C4H4N6S5 (P2_1/c); r2SCAN+D3(BJ); me*: 2.76 m0
Bi2O2Se (I4/mmm), -0.75% uniaxial strain along [100]; DFT (PBEsol) (remark: doubtful: the result may have an error that comes from the set-up or the analysis); me*: 0.16 m0; vs measured: unstrained Bi2O2Se (I4/mmm): electron mass 0.37 m_e (along c)